DFT results

Hg3FeO3F3 in P1 was studied in PBE+U, where its magnetic moment equals 0.00 μB/atom.
BaFe<sub>2</sub>TiO<sub>6</sub> in R3, #146 (under uniaxial strain of +2% in the [0001] direction) was studied in SCAN, where its magnetic moment equals 0.00 μB/atom.
Within r²SCAN, KCoZr<sub>2</sub>F<sub>11</sub> in C2/m, #12 is found to have a magnetic moment of 0.20 μB/atom.
Within GGA-PBEsol, Ni (under uniaxial strain of -2.25% in the [110] direction) is found to have a magnetic moment of 0.65 μB/atom. In experiments on unstrained Ni (fcc, Fm-3m), the saturation moment per atom is 0.62 μB.
Within GGA-PBEsol, Ca<sub>2</sub>NiWO<sub>6</sub> in Fm-3m, #225 (constrained to the Sr<sub>2</sub>NiWO<sub>6</sub> lattice) is found to have a magnetic moment of 0.20 μB/atom.
SrTi<sub>2</sub>HfO<sub>6</sub> in R32, #155 was studied in HSE, where its magnetic moment equals 0.20 μB/atom.
Within r²SCAN, CsNa<sub>2</sub>Fe<sub>2</sub>F<sub>7</sub> in I4/mmm, #139 is found to have a magnetic moment of 0.00 μB/atom.
MoTe<sub>2</sub> in Pa-3, #205 was studied in rev-vdW-DF2, where its magnetic moment equals 0.67 μB/atom.
TaTi2RuO8 in Pmmm was studied in GGA-PBEsol, where its magnetic moment equals 0.09 μB/atom.
Ca<sub>2</sub>TiVO<sub>6</sub> in P4/mmm, #123 was studied in GGA-PBEsol (remark: doubtful), where its magnetic moment equals 0.05 μB/atom.
Within GGA-PBE, MnSiN<sub>2</sub> in Cm, #8 (under uniaxial strain of -1.5% in the [001] direction) is found to have a magnetic moment of 0.00 μB/atom.
Mg<sub>2</sub>LaNi<sub>9</sub> in R-3m, #166 was studied in GGA-PBE (remark: doubtful), where its magnetic moment equals 0.00 μB/atom.
hexagonal BaVS<sub>3</sub> was studied in r²SCAN, where its magnetic moment equals 0.20 μB/atom.
ilmenite-type NiTiO<sub>3</sub> (ε<sub>biax</sub> = +1.2% in the (0001) plane) was studied in GGA-PBE, where its magnetic moment equals 0.40 μB/atom. As measured, unstrained NiTiO3 (R-3) has a saturation moment per atom of 0.446 μB (in a saturating field, 1.5 K, pulsed-field magnetisation).
CrMoC<sub>2</sub> in R-3m, #166 (ε<sub>biax</sub> = -1% in the (0001) plane) was studied in GGA-PBE, where its magnetic moment equals 0.43 μB/atom.
Within GGA-PBEsol, CoZnO2 in Cm (-2.25% biaxial strain in the (001) plane, other dimensions held) is found to have a magnetic moment of 0.00 μB/atom.